Relaxed structures from a DFT study of interstitial Cu in PbSe (Fm-3m)

They can include metastable forms and reference structures, such as a clean host or a free molecule. Learned potentials proposed many of the starting structures, and made any amorphous part.

A periodic cell (CuPb27Se27, charge +1), relaxed in r2SCAN+rVV10:
55
Lattice="9.2109 0 -9.2109 0 9.2109 -9.2109 9.2109 9.2109 0" pbc="T T T"
Pb 12.28 9.229 -15.353
Pb 15.348 18.395 -15.352
Se 9.206 9.204 -15.35
Pb 9.216 12.275 -15.35
Se 12.356 12.378 -15.28
Se 15.286 15.242 -15.286
Cu 13.807 13.845 -13.805
Se 15.279 12.377 -12.355
Se 9.268 6.137 -12.289
Se 12.286 9.124 -12.285
Pb 9.214 9.211 -12.288
Pb 15.353 9.231 -12.281
Se 6.145 9.294 -12.278
Se 9.156 12.285 -12.285
Se 12.346 15.249 -12.343
Pb 9.213 15.35 -12.273
Pb 12.283 18.4 -12.287
Pb 6.287 6.303 -12.139
Pb 12.145 12.127 -12.147
Se 12.289 6.137 -9.267
Se 6.139 12.284 -9.266
Pb 9.211 0.005 -9.211
Se 9.21 3.078 -9.212
Se 6.136 6.137 -9.158
Pb 9.212 6.129 -9.212
Se 3.074 9.204 -9.217
Pb 6.135 9.211 -9.21
Se 9.213 9.206 -9.211
Pb 12.286 9.209 -9.214
Se 15.354 9.206 -9.208
Pb 3.073 12.277 -9.207
Pb 9.21 12.282 -9.212
Se 12.284 12.281 -9.155
Pb 15.35 12.277 -9.218
Pb 6.151 15.349 -9.207
Pb 12.271 15.346 -9.215
Se 9.211 15.356 -9.212
Pb 12.137 6.295 -6.287
Pb 6.273 12.128 -6.272
Se 6.17 3.017 -6.168
Se 3.046 6.186 -6.165
Pb 9.203 15.346 -6.152
Pb 3.09 3.103 -6.121
Pb 6.124 6.105 -6.125
Se 9.158 6.135 -6.136
Se 6.138 9.122 -6.138
Pb 9.209 9.209 -6.137
Se 12.278 9.291 -6.146
Se 9.269 12.281 -6.141
Pb 6.122 3.106 -3.089
Pb 3.086 6.106 -3.088
Se 9.216 9.206 -3.07
Pb 9.205 12.276 -3.074
Se 3.045 3.02 -3.045
Se 6.165 6.186 -3.046

A periodic cell (CuPb27Se27, charge +1), relaxed in r2SCAN+rVV10 with forces of up to 0.12 eV/Å left:
55
Lattice="9.2109 0 -9.2109 0 9.2109 -9.2109 9.2109 9.2109 0" pbc="T T T"
Pb 15.386 15.389 -18.401
Se 9.151 9.195 -15.419
Se 12.228 12.273 -15.414
Se 15.291 15.342 -15.444
Pb 6.175 9.204 -15.331
Pb 9.252 12.291 -15.331
Pb 12.323 15.367 -15.301
Se 9.225 6.136 -12.35
Se 12.209 9.279 -12.356
Pb 15.506 15.218 -12.381
Pb 9.25 3.091 -12.256
Se 6.019 9.111 -12.284
Pb 9.252 9.231 -12.284
Se 15.292 12.195 -12.344
Pb 6.183 12.282 -12.258
Se 9.149 12.269 -12.348
Pb 12.317 12.331 -12.256
Pb 9.271 15.356 -12.256
Se 12.289 15.465 -12.275
Pb 12.347 6.199 -12.225
Cu 4.616 7.772 -10.679
Se 9.158 3.059 -9.282
Se 6.013 6.206 -9.346
Se 3.065 9.134 -9.331
Se 9.236 9.202 -9.288
Se 12.231 12.205 -9.277
Se 6.094 12.353 -9.274
Se 9.123 15.345 -9.286
Pb 6.183 3.08 -9.185
Pb 9.251 6.137 -9.187
Se 12.209 6.097 -9.229
Pb 0.036 9.208 -9.193
Pb 12.332 9.195 -9.197
Se 15.332 9.246 -9.246
Pb 3.115 12.28 -9.182
Pb 9.263 12.282 -9.19
Pb 6.336 9.391 -9.055
Pb 12.18 15.204 -9.049
Se 6.081 3.055 -6.203
Se 9.154 6.137 -6.204
Se 12.227 9.198 -6.237
Se 9.151 12.261 -6.21
Pb 3.111 3.084 -6.113
Pb 0.038 6.135 -6.114
Se 3.011 6.134 -6.125
Pb 6.18 6.143 -6.119
Pb 3.101 9.228 -6.128
Se 6.085 9.197 -6.141
Pb 9.243 9.209 -6.128
Pb 6.181 12.274 -6.112
Se 6.123 6.085 -3.153
Pb 12.16 9.392 -3.205
Se 3.011 3.173 -3.136
Se 9.116 9.194 -3.141
Pb 6.156 9.188 -3.046

A periodic cell (CuPb27Se27, charge +1), relaxed in r2SCAN+rVV10 with forces of up to 0.21 eV/Å left:
55
Lattice="9.2109 0 -9.2109 0 9.2109 -9.2109 9.2109 9.2109 0" pbc="T T T"
Pb 12.343 12.292 -18.355
Pb 9.257 9.195 -18.336
Pb 15.421 15.383 -18.349
Se 12.252 12.25 -15.384
Se 15.303 15.306 -15.373
Pb 9.274 6.156 -15.289
Pb 6.224 9.196 -15.312
Se 9.216 9.242 -15.346
Pb 12.324 9.199 -15.292
Pb 9.283 12.303 -15.28
Pb 12.362 15.327 -15.298
Se 9.162 6.123 -12.344
Se 6.109 9.176 -12.346
Se 12.243 9.18 -12.314
Se 9.173 12.25 -12.304
Se 15.315 12.246 -12.325
Se 12.237 15.332 -12.319
Pb 9.271 3.082 -12.185
Pb 6.194 6.113 -12.21
Pb 3.15 9.195 -12.203
Pb 9.276 9.191 -12.242
Pb 15.387 9.203 -12.22
Pb 6.205 12.292 -12.226
Pb 12.349 12.278 -12.219
Pb 9.263 15.324 -12.193
Se 15.31 9.229 -9.255
Pb 6.038 9.322 -9.317
Se 6.099 12.321 -9.252
Se 9.188 15.311 -9.254
Se 9.168 3.009 -9.221
Pb 6.192 3.094 -9.16
Pb 9.345 6.037 -9.246
Pb 3.147 6.118 -9.159
Se 12.28 6.114 -9.247
Se 6.124 6.178 -9.226
Se 9.142 9.143 -9.219
Se 3.005 9.18 -9.241
Pb 12.342 9.203 -9.174
Se 12.235 12.249 -9.242
Pb 9.266 12.264 -9.126
Cu 7.894 8.102 -7.459
Se 6.125 3.007 -6.181
Se 3.007 6.121 -6.18
Se 9.109 6.25 -6.234
Se 6.132 9.138 -6.202
Se 12.361 9.183 -6.184
Se 9.189 12.347 -6.158
Pb 3.167 3.083 -6.079
Pb 6.219 12.272 -6.086
Pb 6.101 6.037 -6.011
Pb 9.549 9.459 -5.798
Se 3.03 3.03 -3.106
Se 6.1 6.11 -3.068
Pb 3.141 6.115 -3.002
Se 9.162 9.187 -2.984

A periodic cell (CuPb27Se27, charge +1), relaxed in r2SCAN+rVV10 with forces of up to 0.14 eV/Å left:
55
Lattice="9.2109 0 -9.2109 0 9.2109 -9.2109 9.2109 9.2109 0" pbc="T T T"
Se 15.399 15.365 -15.381
Se 9.26 9.215 -15.307
Se 12.335 12.278 -15.307
Pb 15.438 15.178 -12.458
Pb 12.242 6.15 -12.313
Pb 9.169 9.191 -12.326
Se 12.287 9.254 -12.262
Pb 12.223 12.261 -12.329
Se 9.284 6.149 -12.239
Se 6.136 9.131 -12.179
Se 15.389 12.189 -12.237
Se 9.251 12.281 -12.234
Se 12.383 15.432 -12.17
Cu 4.587 7.75 -10.84
Pb 9.147 6.135 -9.258
Pb 15.288 6.174 -9.285
Pb 9.165 12.291 -9.266
Pb 15.306 12.304 -9.264
Se 9.261 3.079 -9.166
Se 6.111 6.285 -9.249
Se 3.192 9.111 -9.204
Se 9.301 9.22 -9.174
Pb 12.255 9.162 -9.248
Pb 18.383 9.214 -9.231
Se 15.415 9.283 -9.162
Se 12.336 12.196 -9.17
Se 6.197 12.385 -9.163
Se 9.193 15.37 -9.173
Se 12.298 6.093 -9.149
Pb 6.257 9.379 -9.103
Pb 12.124 15.199 -9.136
Pb 9.159 3.064 -6.19
Pb 6.095 6.131 -6.225
Pb 12.239 6.119 -6.188
Pb 3.017 9.188 -6.177
Pb 9.161 9.192 -6.18
Se 12.34 9.21 -6.152
Pb 15.322 9.209 -6.192
Pb 6.085 12.281 -6.196
Pb 12.228 12.262 -6.204
Pb 9.169 15.327 -6.194
Se 6.192 3.073 -6.097
Se 3.118 6.143 -6.061
Se 9.256 6.157 -6.098
Se 6.185 9.217 -6.062
Se 9.263 12.279 -6.093
Pb 12.088 9.362 -3.229
Pb 6.079 3.043 -3.127
Se 6.198 6.093 -3.064
Pb 9.157 6.122 -3.111
Pb 6.079 9.157 -3.107
Pb 9.146 12.265 -3.12
Se 3.104 3.145 -3.023
Se 9.176 9.216 -3.021
Pb 3.018 3.028 -0.043

A periodic cell (CuPb64Se64, charge +1), relaxed in r2SCAN+rVV10:
129
Lattice="-12.2813 0 12.2813 0 12.2813 12.2813 -12.2813 12.2813 0" pbc="T T T"
Pb 0.001 -0.001 -0.001
Se -6.138 6.139 3.05
Se -9.214 9.213 3.049
Pb -3.072 -0.001 3.071
Se -3.07 3.07 3.069
Pb -9.208 6.143 3.096
Pb -6.143 9.209 3.098
Se -12.281 12.282 3.07
Pb -9.209 3.099 6.142
Se -6.14 3.052 6.139
Pb -3.068 3.064 6.134
Pb -12.256 6.143 6.143
Pb -6.132 6.129 6.132
Se -3.049 6.14 6.137
Se -12.302 9.213 6.138
Pb -9.224 9.223 6.129
Pb -3.099 9.209 6.142
Se -15.36 12.274 6.141
Pb -12.288 12.287 6.135
Se -9.213 12.303 6.139
Pb -6.145 12.255 6.144
Se -12.275 15.361 6.142
Se -9.188 6.164 6.165
Se -6.164 9.189 6.163
Se -9.213 3.052 9.211
Pb -6.143 3.099 9.208
Se -12.302 6.14 9.214
Pb -9.22 6.13 9.219
Pb -3.097 6.143 9.207
Se -6.165 6.165 9.187
Se -15.291 9.219 9.217
Pb -12.253 9.21 9.208
Se -9.188 9.189 9.187
Pb -6.131 9.223 9.222
Se -3.05 9.213 9.213
Se -18.414 12.342 9.219
Pb -15.319 12.312 9.208
Se -12.275 12.277 9.208
Pb -9.208 12.255 9.207
Se -6.14 12.303 9.212
Pb -12.312 15.321 9.21
Se -9.219 15.293 9.218
Se -15.357 15.358 9.207
Se -12.34 18.415 9.218
Pb -18.265 9.364 9.368
Pb -9.356 18.275 9.355
Pb -15.354 3.074 12.279
Se -12.282 3.07 12.281
Pb -9.218 3.065 12.285
Se -15.363 6.143 12.27
Pb -12.29 6.134 12.288
Se -9.215 6.14 12.302
Pb -6.144 6.144 12.256
Se -18.416 9.219 12.342
Pb -15.323 9.208 12.311
Se -12.277 9.207 12.276
Pb -9.209 9.21 12.252
Se -6.139 9.213 12.301
Pb -3.066 9.218 12.286
Se -21.492 12.274 12.273
Pb -18.425 12.312 12.314
Se -15.352 12.282 12.281
Pb -12.283 12.282 12.282
Se -9.209 12.277 12.274
Pb -6.136 12.288 12.287
Se -3.071 12.282 12.28
Pb -9.211 15.322 12.311
Se -18.426 15.358 12.276
Pb -15.351 15.351 12.281
Se -12.283 15.352 12.282
Se -6.143 15.362 12.274
Se -15.359 18.427 12.273
Pb -12.312 18.423 12.311
Se -9.219 18.416 12.339
Se -12.275 21.49 12.274
Pb -15.345 6.134 15.344
Pb -12.311 9.208 15.322
Se -9.219 9.219 15.29
Pb -21.498 12.288 15.344
Pb -9.209 12.312 15.318
Pb -18.423 15.322 15.322
Pb -6.135 15.346 15.347
Se -18.414 18.415 15.293
Pb -15.322 18.423 15.322
Pb -12.288 21.499 15.346
Pb -12.28 3.073 15.353
Se -12.271 6.142 15.362
Se -15.357 9.207 15.356
Se -18.424 12.276 15.358
Pb -15.351 12.282 15.35
Se -12.282 12.281 15.351
Se -6.142 12.273 15.359
Se -21.491 15.362 15.358
Se -15.351 15.352 15.35
Pb -12.282 15.351 15.351
Se -9.208 15.357 15.356
Pb -21.486 18.429 15.357
Se -12.274 18.426 15.358
Pb -18.429 21.486 15.356
Se -15.359 21.49 15.357
Pb -9.367 9.362 18.266
Pb -18.279 18.276 18.278
Se -12.342 9.219 18.415
Se -15.359 12.276 18.424
Pb -12.315 12.311 18.424
Se -9.22 12.341 18.413
Pb -6.148 12.277 18.428
Se -18.415 15.293 18.414
Pb -15.322 15.321 18.422
Pb -21.486 15.36 18.427
Se -12.277 15.357 18.425
Pb -24.558 18.429 18.428
Se -15.294 18.415 18.414
Pb -15.358 21.486 18.427
Se -21.42 18.498 18.494
Se -18.488 21.428 18.487
Cu -19.956 19.992 19.962
Se -18.493 18.496 21.421
Se -21.426 21.428 21.425
Pb -15.346 12.288 21.497
Se -12.274 12.273 21.491
Pb -9.205 12.278 21.484
Pb -12.286 15.346 21.498
Pb -18.429 15.359 21.485
Se -15.359 15.362 21.49
Pb -15.357 18.429 21.485
Pb -24.558 21.487 21.485
Pb -18.429 18.43 24.557
Pb -21.487 21.487 24.556

A periodic cell (CuPb64Se64, charge +1), relaxed in r2SCAN+rVV10:
129
Lattice="-12.2813 0 12.2813 0 12.2813 12.2813 -12.2813 12.2813 0" pbc="T T T"
Pb -0.028 0.028 0.003
Cu -7.691 7.707 1.494
Se -6.2 6.211 3.005
Se -9.127 9.142 3.015
Se -3.073 3.08 3.068
Pb -12.272 9.202 3.068
Pb -15.347 12.285 3.078
Se -12.268 12.269 3.074
Pb -12.287 15.345 3.078
Se -6.14 3.079 6.132
Pb -3.073 3.071 6.135
Pb -6.155 6.147 6.121
Se -3.076 6.141 6.128
Pb -15.345 9.217 6.145
Se -12.265 9.206 6.14
Pb -9.201 9.193 6.129
Pb -18.412 12.284 6.14
Se -15.344 12.28 6.146
Pb -12.28 12.276 6.141
Se -9.206 12.268 6.137
Se -12.279 15.346 6.144
Pb -9.22 15.34 6.136
Pb -12.288 18.409 6.142
Se -9.216 6.129 6.2
Se -6.127 9.216 6.208
Pb -3.043 9.209 6.165
Pb -9.205 0.025 9.18
Se -9.204 3.072 9.216
Pb -15.318 6.137 9.181
Se -12.259 6.142 9.23
Pb -9.201 6.139 9.224
Se -6.125 6.133 9.192
Se -15.352 9.206 9.224
Pb -12.284 9.214 9.207
Se -9.204 9.207 9.191
Pb -6.14 9.202 9.237
Se -3.064 9.205 9.222
Pb -0.026 9.204 9.183
Se -18.416 12.268 9.219
Pb -15.35 12.277 9.211
Se -12.273 12.277 9.216
Pb -9.214 12.278 9.202
Se -6.135 12.272 9.217
Pb -18.413 15.344 9.199
Se -15.347 15.347 9.211
Pb -12.28 15.35 9.21
Pb -6.141 15.318 9.178
Se -9.206 15.355 9.214
Pb -15.347 18.409 9.198
Se -12.261 18.421 9.229
Se -12.271 3.073 12.285
Pb -9.208 3.093 12.28
Se -15.284 6.133 12.278
Pb -12.26 6.141 12.287
Se -9.181 6.16 12.303
Pb -15.359 9.196 12.29
Se -12.295 9.208 12.287
Pb -9.227 9.217 12.261
Se -6.16 9.186 12.313
Pb -3.104 9.203 12.284
Pb -6.143 12.249 12.281
Se -21.486 12.333 12.284
Pb -18.428 12.272 12.284
Se -15.351 12.271 12.284
Pb -12.286 12.28 12.276
Se -9.203 12.292 12.285
Se -3.064 12.275 12.288
Se -18.42 15.331 12.278
Pb -15.352 15.342 12.27
Pb -9.206 15.342 12.284
Se -6.131 15.291 12.274
Pb -3.045 15.321 12.277
Se -12.275 15.355 12.285
Pb -18.417 18.407 12.27
Se -15.322 18.419 12.277
Pb -12.283 18.423 12.29
Se -12.335 21.499 12.286
Se -18.475 9.143 12.36
Se -9.13 18.476 12.361
Pb -15.364 6.149 15.334
Se -9.173 9.186 15.328
Pb -21.484 12.271 15.343
Pb -15.325 12.307 15.35
Pb -9.206 12.251 15.345
Se -21.49 15.329 15.349
Pb -18.426 15.374 15.341
Se -15.349 15.357 15.347
Pb -6.15 15.359 15.337
Se -18.432 18.437 15.335
Pb -15.375 18.425 15.34
Se -12.294 6.135 15.364
Se -15.279 9.216 15.362
Pb -12.249 9.203 15.35
Se -18.407 12.335 15.362
Se -12.27 12.273 15.355
Se -6.132 12.298 15.356
Pb -12.306 15.322 15.35
Se -9.212 15.291 15.356
Pb -21.497 18.406 15.351
Se -12.329 18.414 15.373
Pb -18.405 21.495 15.363
Se -15.318 21.494 15.357
Pb -18.267 9.352 15.503
Pb -9.351 18.274 15.49
Se -12.266 9.205 18.426
Pb -9.206 9.2 18.385
Pb -18.421 12.306 18.444
Se -15.344 12.283 18.427
Pb -12.283 12.281 18.426
Se -9.202 12.273 18.423
Pb -15.35 15.347 18.421
Se -12.28 15.348 18.425
Pb -9.213 15.321 18.44
Se -18.423 15.357 18.418
Se -21.491 18.417 18.446
Pb -18.429 18.424 18.39
Se -15.352 18.426 18.418
Pb -12.307 18.417 18.45
Se -18.413 21.493 18.449
Se -18.396 18.412 21.437
Se -21.484 21.497 21.434
Pb -15.344 12.282 21.488
Se -12.271 12.278 21.5
Se -15.347 15.35 21.492
Pb -12.283 15.347 21.487
Pb -21.481 18.422 21.487
Pb -18.423 21.481 21.495
Pb -18.274 18.266 24.412
Pb -21.657 21.643 24.399

A periodic cell (CuPb27Se27, charge +1), relaxed in r2SCAN+rVV10:
55
Lattice="9.2109 0 -9.2109 0 9.2109 -9.2109 9.2109 9.2109 0" pbc="T T T"
Pb 15.365 15.359 -18.409
Se 9.205 9.21 -15.368
Se 12.28 12.269 -15.367
Se 15.353 15.327 -15.367
Pb 12.304 15.359 -15.351
Pb 15.372 18.36 -15.406
Pb 9.234 6.169 -15.338
Pb 15.331 12.269 -15.328
Se 9.264 12.306 -12.355
Se 9.214 6.141 -12.306
Pb 12.294 6.159 -12.278
Se 6.113 9.152 -12.335
Pb 9.204 9.198 -12.271
Se 12.264 9.205 -12.307
Se 15.357 12.232 -12.305
Pb 12.328 12.275 -12.314
Pb 18.395 12.271 -12.28
Se 12.29 15.326 -12.304
Pb 15.368 15.306 -12.291
Pb 12.258 18.356 -12.28
Cu 7.651 12.84 -10.789
Se 15.367 9.204 -9.258
Pb 15.379 12.262 -9.266
Se 9.204 3.042 -9.243
Pb 12.24 3.074 -9.211
Se 6.138 6.143 -9.236
Pb 9.232 6.129 -9.211
Se 12.265 6.129 -9.237
Pb 3.107 6.166 -9.208
Se 3.082 9.208 -9.239
Pb 6.184 9.194 -9.24
Se 9.228 9.181 -9.22
Pb 12.33 9.17 -9.215
Se 6.089 12.292 -9.184
Se 12.367 12.271 -9.243
Se 9.202 15.274 -9.246
Pb 9.244 18.363 -9.206
Pb 9.505 12.17 -8.954
Se 6.151 3.048 -6.258
Pb 9.223 3.08 -6.207
Se 3.068 6.115 -6.165
Se 9.205 6.127 -6.178
Pb 6.165 6.155 -6.16
Se 6.137 9.203 -6.178
Se 12.277 9.218 -6.166
Pb 12.277 12.275 -6.167
Pb 3.084 9.193 -6.146
Pb 9.225 9.168 -6.112
Se 9.203 12.269 -6.082
Pb 5.833 2.907 -3.402
Se 2.977 3.051 -3.084
Se 6.153 6.037 -3.083
Pb 9.243 6.16 -3.091
Pb 6.143 9.118 -3.096
Se 9.19 9.214 -3.081

A periodic cell (CuPb27Se27, charge +1), relaxed in HSE06:
55
Lattice="9.2109 0 -9.2109 0 9.2109 -9.2109 9.2109 9.2109 0" pbc="T T T"
Pb 12.28 9.22 -15.354
Pb 9.211 12.273 -15.352
Pb 15.35 18.404 -15.354
Se 9.209 9.205 -15.345
Se 12.346 12.367 -15.29
Se 15.297 15.255 -15.296
Cu 13.811 13.843 -13.808
Se 9.263 6.137 -12.282
Se 12.285 9.129 -12.284
Pb 9.216 9.209 -12.28
Pb 15.353 9.224 -12.281
Se 6.149 9.289 -12.274
Se 9.158 12.282 -12.281
Se 15.29 12.365 -12.344
Se 12.338 15.259 -12.335
Pb 9.213 15.353 -12.276
Pb 12.281 18.404 -12.284
Pb 6.291 6.303 -12.134
Pb 12.141 12.126 -12.142
Se 12.282 6.137 -9.262
Se 6.142 12.282 -9.263
Pb 9.212 0.007 -9.211
Se 9.212 3.083 -9.214
Se 6.141 6.137 -9.161
Pb 9.209 6.138 -9.212
Se 3.078 9.206 -9.214
Pb 6.142 9.21 -9.207
Se 9.213 9.207 -9.211
Pb 12.277 9.209 -9.216
Se 15.349 9.207 -9.21
Pb 3.073 12.274 -9.211
Pb 9.21 12.266 -9.21
Se 12.279 12.281 -9.159
Pb 15.35 12.275 -9.213
Se 9.212 15.348 -9.212
Pb 12.275 15.35 -9.214
Pb 6.148 15.352 -9.211
Pb 12.133 6.298 -6.29
Pb 6.277 12.128 -6.276
Se 6.169 3.017 -6.168
Se 3.045 6.186 -6.167
Pb 3.086 3.098 -6.126
Pb 6.127 6.113 -6.13
Se 9.16 6.136 -6.141
Se 6.139 9.127 -6.139
Pb 9.206 9.208 -6.147
Se 12.275 9.289 -6.149
Se 9.265 12.28 -6.143
Pb 9.208 15.349 -6.148
Pb 6.125 3.099 -3.086
Pb 3.082 6.115 -3.086
Se 9.214 9.208 -3.075
Pb 9.209 12.275 -3.074
Se 3.043 3.019 -3.044
Se 6.168 6.186 -3.045

A periodic cell (CuPb27Se27, net moment 1 μB), relaxed in HSE06:
55
Lattice="9.2109 0 -9.2109 0 9.2109 -9.2109 9.2109 9.2109 0" pbc="T T T"
Pb 18.407 15.353 -15.363
Pb 15.351 18.389 -15.356
Se 9.209 9.219 -15.344
Pb 9.212 12.282 -15.348
Se 12.345 12.355 -15.29
Se 15.306 15.252 -15.307
Cu 13.817 13.852 -13.808
Se 9.267 6.139 -12.286
Se 12.285 9.136 -12.285
Pb 9.211 9.204 -12.28
Pb 15.35 9.215 -12.284
Se 6.145 9.291 -12.278
Se 9.161 12.272 -12.28
Pb 18.419 12.281 -12.282
Se 15.289 12.353 -12.345
Se 12.326 15.255 -12.326
Pb 9.222 15.353 -12.273
Pb 12.278 18.39 -12.284
Pb 6.307 6.298 -12.116
Pb 12.139 12.133 -12.142
Se 12.286 6.138 -9.264
Se 6.143 12.271 -9.26
Se 9.213 3.077 -9.212
Se 6.137 6.139 -9.157
Pb 9.211 6.148 -9.211
Se 3.079 9.22 -9.214
Pb 6.144 9.204 -9.21
Se 9.215 9.232 -9.209
Pb 12.277 9.202 -9.218
Se 15.349 9.22 -9.209
Pb 3.077 12.283 -9.211
Pb 9.21 12.281 -9.21
Se 12.277 12.27 -9.161
Pb 15.352 12.282 -9.215
Pb 6.151 15.351 -9.201
Se 9.213 15.352 -9.211
Pb 12.273 15.353 -9.226
Pb 12.118 6.29 -6.304
Pb 6.28 12.135 -6.279
Se 6.166 3.004 -6.166
Se 3.046 6.182 -6.165
Pb 3.084 3.107 -6.127
Pb 6.121 6.112 -6.121
Se 9.158 6.137 -6.136
Se 6.137 9.135 -6.138
Pb 3.068 9.212 -6.144
Pb 9.204 9.202 -6.147
Se 12.276 9.291 -6.147
Se 9.262 12.269 -6.145
Pb 6.129 3.107 -3.081
Pb 3.091 6.113 -3.091
Se 9.214 9.22 -3.075
Se 3.044 3.005 -3.046
Se 6.164 6.184 -3.049
Pb 9.211 9.209 -0.001

A periodic cell (CuPb27Se27, charge +1), relaxed in DD-RSH-CAM:
55
Lattice="9.2109 0 -9.2109 0 9.2109 -9.2109 9.2109 9.2109 0" pbc="T T T"
Pb 12.278 9.222 -15.356
Pb 9.211 12.271 -15.354
Pb 15.351 18.401 -15.355
Se 9.208 9.205 -15.345
Se 12.332 12.356 -15.303
Se 15.311 15.266 -15.31
Cu 13.811 13.843 -13.808
Se 9.262 6.136 -12.282
Se 12.285 9.129 -12.284
Pb 9.216 9.209 -12.28
Pb 15.355 9.226 -12.28
Se 6.15 9.29 -12.274
Se 9.16 12.283 -12.28
Se 15.303 12.354 -12.331
Se 12.324 15.27 -12.321
Pb 9.215 15.356 -12.275
Pb 12.279 18.401 -12.283
Pb 6.293 6.305 -12.132
Pb 12.141 12.123 -12.142
Se 12.283 6.136 -9.261
Se 6.143 12.283 -9.262
Pb 9.213 0.007 -9.211
Se 9.212 3.083 -9.214
Se 6.141 6.137 -9.162
Pb 9.209 6.138 -9.212
Se 3.078 9.206 -9.215
Pb 6.142 9.21 -9.206
Se 9.213 9.206 -9.211
Pb 12.277 9.21 -9.216
Se 15.349 9.207 -9.21
Pb 3.07 12.272 -9.211
Pb 9.21 12.267 -9.21
Se 12.279 12.281 -9.16
Pb 15.352 12.273 -9.214
Se 9.212 15.348 -9.212
Pb 6.15 15.354 -9.209
Pb 12.274 15.352 -9.216
Pb 12.131 6.3 -6.291
Pb 6.277 12.126 -6.277
Se 6.167 3.017 -6.166
Se 3.046 6.185 -6.166
Pb 3.087 3.1 -6.125
Pb 6.125 6.11 -6.128
Se 9.161 6.135 -6.141
Se 6.139 9.127 -6.139
Pb 9.206 9.208 -6.147
Se 12.274 9.289 -6.15
Se 9.263 12.281 -6.143
Pb 9.206 15.352 -6.149
Pb 6.124 3.102 -3.087
Pb 3.084 6.112 -3.088
Se 9.214 9.208 -3.075
Pb 9.208 12.273 -3.071
Se 3.045 3.019 -3.046
Se 6.167 6.186 -3.046

A periodic cell (CuPb27Se27, net moment 1 μB), relaxed in DD-RSH-CAM:
55
Lattice="9.2109 0 -9.2109 0 9.2109 -9.2109 9.2109 9.2109 0" pbc="T T T"
Pb 12.277 9.215 -15.357
Pb 9.212 12.278 -15.35
Pb 18.408 15.354 -15.364
Pb 15.351 18.389 -15.356
Se 9.208 9.217 -15.344
Se 12.331 12.345 -15.304
Se 15.318 15.263 -15.319
Cu 13.817 13.853 -13.808
Se 9.267 6.138 -12.287
Se 12.285 9.134 -12.284
Pb 9.212 9.206 -12.28
Pb 15.351 9.218 -12.282
Se 6.146 9.292 -12.277
Se 9.162 12.274 -12.28
Se 15.302 12.344 -12.332
Se 12.314 15.266 -12.314
Pb 9.221 15.355 -12.272
Pb 12.277 18.39 -12.283
Pb 6.309 6.301 -12.114
Pb 12.139 12.128 -12.142
Se 12.287 6.137 -9.264
Se 6.143 12.274 -9.259
Se 9.213 3.079 -9.212
Se 6.137 6.139 -9.157
Pb 9.211 6.147 -9.211
Se 3.079 9.218 -9.214
Pb 6.144 9.206 -9.21
Se 9.215 9.229 -9.209
Pb 12.277 9.204 -9.219
Se 15.349 9.218 -9.209
Pb 3.075 12.279 -9.211
Pb 9.21 12.279 -9.21
Se 12.277 12.272 -9.162
Pb 15.354 12.278 -9.216
Pb 6.152 15.353 -9.202
Se 9.213 15.352 -9.211
Pb 12.272 15.354 -9.225
Pb 12.116 6.293 -6.306
Pb 6.28 12.13 -6.28
Se 6.165 3.006 -6.164
Se 3.048 6.181 -6.163
Pb 3.086 3.108 -6.125
Pb 6.12 6.11 -6.12
Se 9.158 6.136 -6.136
Se 6.137 9.133 -6.138
Pb 9.204 9.204 -6.147
Se 12.275 9.291 -6.149
Se 9.261 12.271 -6.146
Pb 6.128 3.108 -3.082
Pb 3.092 6.111 -3.092
Se 6.162 6.182 -3.05
Se 9.214 9.218 -3.075
Pb 9.207 12.278 -3.069
Se 3.046 3.007 -3.048
Pb 0 0.001 -0.001
